DFT results

Au2Ga2Se3Te (space group R3m)
functional: MN15-L
D(E) averaged from about 0.2 eV below to about 0.2 eV above E_F: 0.329 states/eV per atom

ordered Ge0.8Si0.2 (space group C2/m)
functional: DFT (PBEsol)
remark: without LO-TO splitting
highest optical phonon frequency at Γ: 388 cm⁻¹

Mg4RbP2As (space group P4/mmm)
functional: DFT-LDA
directionally averaged hole effective mass (harmonic mean): 0.862 m₀
Hill-averaged shear modulus G_H: 16.76 GPa
isotropic Young's modulus in the Voigt–Reuss–Hill (VRH) scheme: 42.89 GPa
c11: 92.40 GPa
c12: 15.08 GPa

Mg2CdZn3O6 (space group P3m1), -1.6% biaxial strain in the (10-10) plane
functional: MACE-MPA-0 (machine-learned potential)
average volume per atom: 10.4 A^3/atom

tetragonal rutile SnO2
functional: DFT (PBEsol)
direction-averaged lattice contribution to the thermal conductivity at 300 K: 37.43 W/mK
in-plane (⊥ c) lattice thermal conductivity at 300 K: 31.70 W/mK
lattice contribution to the c-axis thermal conductivity at 300 K: 48.88 W/mK
directionally averaged lattice thermal conductivity at 300 K without isotope scattering: 39.41 W/mK
measured: thermal conductivity 0.295 W/(cm K) (ceramic, 338.2 K, 98 wt% SnO2, bulk density 6.5 g/cm3), thermal conductivity 55 W/(m K) (rutile, in the basal plane), thermal conductivity 98 W/(m K) (along c, 300 K)

Hf2CAl (space group R3m)
functional: vdW-DF3-opt1
heat of formation: -0.73 eV/atom

Mg2HgZnTe4 (space group P3m1)
functional: PET-OMat-S (machine-learned potential)
c44: 11.61 GPa
Hill-averaged Poisson ratio: 0.329
longitudinal wave speed c_L in a polycrystal: 3.253 km/s
polycrystalline shear wave velocity: 1.641 km/s
Debye characteristic temperature from elastic data: 169.4 K

Mo2WTaP4 (space group Amm2)
functional: r2SCAN meta-GGA
D(E) averaged from about 0.2 eV below to about 0.2 eV above E_F: 0.350 states/eV per atom

V3WSi3Ge (space group Pm)
functional: DFT (PBEsol)
average nearest-neighbor distance at the 12-coordinate V site: 2.692 angstrom

HfBiCuS4 (space group Imma)
functional: r2SCAN+rVV10
heat of formation: -1.03 eV/atom

TaHfAlO6 (space group P4_2nm)
functional: DFT (PBEsol)
c13: 145.8 GPa
c33: 484.0 GPa
c44: 114.9 GPa
Hill-averaged Poisson ratio: 0.281
longitudinal wave speed c_L in a polycrystal: 6.834 km/s
polycrystalline shear wave velocity: 3.775 km/s

ZnAuGe (space group F-43m)
functional: r2SCAN meta-GGA
average volume per atom: 18.7 A^3/atom

ordered Na0.5Li0.5BeAs (space group P-3m1)
functional: r2SCAN+rVV10
remark: doubtful: it includes the strain energy of another functional's geometry
heat of formation: -0.55 eV/atom

δ-Ni2Al3, -3% uniaxial strain along [11-20]
functional: HSE06 hybrid DFT
average volume per atom: 13.3 A^3/atom

AgTeS (space group P1)
functional: PET-OMat-S (machine-learned potential)
Hill-averaged shear modulus G_H: 9.07 GPa
isotropic Young's modulus in the Voigt–Reuss–Hill (VRH) scheme: 24.21 GPa
max. Γ phonon freq. (computed cell): 481.1 cm⁻¹
Hill-averaged Poisson ratio: 0.335
longitudinal wave speed c_L in a polycrystal: 2.603 km/s
polycrystalline shear wave velocity: 1.296 km/s

ZrAl2O5 (space group Cmcm), -1% biaxial strain in the (001) plane
functional: DFT (PBEsol)
energy relative to the unstrained structure: 2.149 meV per atom
average in-plane normal stress (+ tensile, − compressive): -3.106 GPa

SnCu2Sb (space group R-3m)
functional: HSE06 hybrid DFT
lowest ω_opt(Γ) (< 0 if imaginary): 75.08 cm⁻¹

V2SiMoC4 (space group P3m1)
functional: PET-OMat-S (machine-learned potential)
c44: 29.69 GPa
Hill-averaged Poisson ratio: 0.378
longitudinal wave speed c_L in a polycrystal: 7.472 km/s
polycrystalline shear wave velocity: 3.311 km/s
Debye characteristic temperature from elastic data: 491.2 K

Mg2LaAgF8 (space group I4/mmm)
functional: DFT (PBEsol)
heat of formation: -3.13 eV/atom

ZnAl2SeTe3 (space group P1), -2.25% uniaxial strain along [001], other dimensions held
functional: DFT (PBEsol)
total (electronic + ionic) dielectric constant: 10.8

MgK2H3F (space group Immm), at 6 GPa
functional: DFT (PBEsol)
remark: without LO-TO splitting
highest optical phonon frequency at Γ: 1542 cm⁻¹

Mg3Ca3N4 (space group C2)
functional: HLE16
CBM effective mass: 0.27 m₀

MoZr2C (space group P-6m2)
functional: r2SCAN meta-GGA
heat of formation: -0.26 eV/atom

CrZnF6 (space group R-3)
functional: DFT (PBEsol)
remark: doubtful
lattice constant a: 5.034 angstrom

TlPF6 (space group R-3m), +0.8% biaxial strain in the (0001) plane
functional: DFT-LDA
energy relative to the unstrained structure: 0.248 meV per atom
average in-plane normal stress (+ tensile, − compressive): 0.536 GPa

ordered In0.25Al0.75P0.5Sb0.5 (space group Cm)
functional: HSE06 hybrid DFT
lattice constant a: 13.75 angstrom
unit-cell edge length b: 4.190 angstrom
unit cell dimension c: 7.258 angstrom
ρ: 4.040 g/cm3
mean nearest-neighbour (NN) spacing: 2.467 angstrom
β (conventional cell): 99.77 °

Cd2Mg2NaP3 (space group R-3m)
functional: r2SCAN0
theoretical energy band gap: 2.31 eV

TiCo2Si2 (space group I4/mmm)
functional: r2SCAN meta-GGA
heat of formation: -0.56 eV/atom

ordered MgS0.5Te0.5 (space group P3m1), +0.75% biaxial strain in the (0001) plane
functional: HSE06 hybrid DFT
average volume per atom: 28.0 A^3/atom

TaNO (space group I41md)
functional: r2SCAN meta-GGA
heat of formation: -2.13 eV/atom

Zn2AuY3 (space group P4/mmm)
functional: HSE06 hybrid DFT
c33: 104.5 GPa
c44: 46.51 GPa
Hill-averaged Poisson ratio: 0.271
longitudinal wave speed c_L in a polycrystal: 4.090 km/s
polycrystalline shear wave velocity: 2.293 km/s
Debye characteristic temperature from elastic data: 266.9 K

PtRh2Ir (space group I4/mmm)
functional: r2SCAN meta-GGA
theoretical energy band gap: 0.00 eV